Simulation summary

At the r²SCAN level, LiAuTe (F-43m, No. 216) shows a computed bandgap of 0.00 eV.
When NdAl3(BO3)4 (R32) is measured, the density is 4.15 g/cm³ (huntite, from lattice constants). According to r2SCANh, NdAl3(BO3)4 (R32) has a mass density of 4.18 g cm⁻³ and an energy relative to competing phases of -5 meV/atom.
At the r2SCAN+rVV10 level, SrCaMgP₂ (Cmc2₁, No. 36) shows a formation enthalpy of -1.27 eV atom⁻¹.
At the r²SCAN level, Ho4Zr3O12 (P-1) shows a bulk modulus K of 176 GPa.
According to HSE, Cs3Nb2Cl9 (P63/mmc) has a computed bandgap of 1.29 eV.
In the lab, Ca3SnO (Pm-3m) shows a volume of 22.59 Å³/atom (diffraction). According to HSE, inverse perovskite Ca₃SnO has a volume per atom of 22.5 A^3/atom.
According to r²SCAN, CaCuGe (P-6m2, No. 187) has a bulk modulus K of 56 GPa.
According to isotropic Eliashberg theory in PBEsol, HfTcB₂ (Pnma, No. 62) has a T_c (isotropic Migdal–Eliashberg) of 0.5 K.
Experimentally, In0.5Ga0.5P (R3m) has a band gap of 1.8 eV (CuPt-ordered, 298 K, spontaneously ordered sample, approximate value). At the HSE level, CuPt-ordered In₀.₅Ga₀.₅P (R3m, No. 160) shows a computed minimum direct band gap of 1.48 eV, a mass density of 4.45 g cm⁻³ and an energy relative to competing phases of 40 meV/atom.
According to HSE, SnGe₂O₆ (P4₂/mnm, No. 136) has a volume per atom of 10.2 A^3/atom.
According to r²SCAN, a (0 1 0)-oriented surface of Hf₂CuGe₄ (Cmcm, No. 63) has a surface formation energy of 1.32 J m-2.
At the HSE level, RbLiMoO₄ (lithium rubidium molybdate) (Cc, No. 9) shows a computed minimum direct band gap of 6.16 eV and a computed band gap with SOC of 6.13 eV.
According to r2SCAN, with independent particles, Fe₄Zn (Fmmm, No. 69) has an optical constant k of the film at 365 nm of 2.62 and a film RI at 365 nm of 2.60.
According to DD-r2SCANH with spin-orbit coupling, CuInGeSe₄ (I-4, No. 82) has a DD-r2SCANH minimum direct gap minus fundamental gap of 0.00 eV.
According to r2SCAN+rVV10, LaAsP₄ (P2₁/m, No. 11) has a mass density of 4.12 g cm⁻³, an energy relative to competing phases of 9 meV/atom and a cohesive energy of the solid of 4.25 eV atom⁻¹.
At the perturbation theory (r2SCAN) level, KGaSb₄ (Pnma, No. 62) shows an AMSET input high-frequency relative permittivity of 11.9.
At the r2SCAN+U+rVV10 level, ZnFe2Cl8 (C2/m) shows a net spin moment of 0.00 Bohr magnetons per atom.
According to AMSET without the carriers' screening of phonons (r2SCAN's bands fitted to HSE06's, with spin-orbit coupling), AgHg₂AlSe₄ (I-42m, No. 121) has a μ_e (AMSET, 600 K) of 145 cm² V⁻¹ s⁻¹, an AMSET power factor at 600 K and optimal electron doping of 3.0 μW/(cm K²), an n-type Seebeck coefficient S (10¹⁹ cm⁻³, 600 K, AMSET) of -126 uV/K, a peak dimensionless figure of merit for electron carriers at 600 K with an assumed phonon thermal conductivity κ_ph of 0.15, an AMSET electron mobility along the second-best axis at 600 K of 147 cm² V⁻¹ s⁻¹ and an electron POP scattering rate at 600 K (undoped crystal) of 102.7 per ps.
At the phonons at Γ and the response to a field (r2SCAN+rVV10) level, ordered CdTe₀.₂S₀.₈ (I-4m2, No. 119) shows a relative permittivity ε_r (static, AMSET input) of 9.6 and an effective POP energy of 32 meV.
At the r²SCAN level, Pr4AsS3 (R-3m) (no spin) shows a volume per atom of 25.4 A^3/atom.
At the HSE level, SrCuTeF (P4/nmm, No. 129) shows a net spin moment of 0.00 Bohr magnetons per atom.
According to r2SCAN, from the Fermi surface, Y₂RuGe₂ (C2/m, No. 12) has a directionally averaged Drude plasma energy of 1.98 eV.
According to Boltzmann equation in the hybrid HSE06, with Ba's mass set to 23, BaGa(BO₃)F₂ (P6₃/m, No. 176) (temperature: 300, mass of: Ba, mass: 23.0) has an average κ_L at 300 K (HSE06 BTE, one element's mass modified) of 2.17 W/m·K, a maximum directional κ_lat at T = 300 K from the phonon BTE with HSE06 force constants and an artificial mass for one element of 2.21 W/m·K, a lattice thermal conductivity along the least conductive direction at 300 K (BTE, HSE06, atomic mass of one element changed) of 2.10 W/m·K, a κ_L,max/κ_L,min at 300 K (HSE06 phonon BTE, mass of one element altered) of 1.05, an average isotopically pure lattice thermal conductivity at 300 K (BTE, HSE06, atomic mass of one element changed) of 2.19 W/m·K and a mean frequency-normalised phonon broadening at 300 K from HSE06 Boltzmann transport with one element's atomic mass artificially changed of 4.47 %.
According to r²SCAN, NbWNi₆ (Pmm2, No. 25) has a mass density of 11.07 g cm⁻³, an energy relative to competing phases of -5 meV/atom, a cohesive energy of the solid of 5.47 eV atom⁻¹ and a density of states at the Fermi level of 0.58 per eV per atom.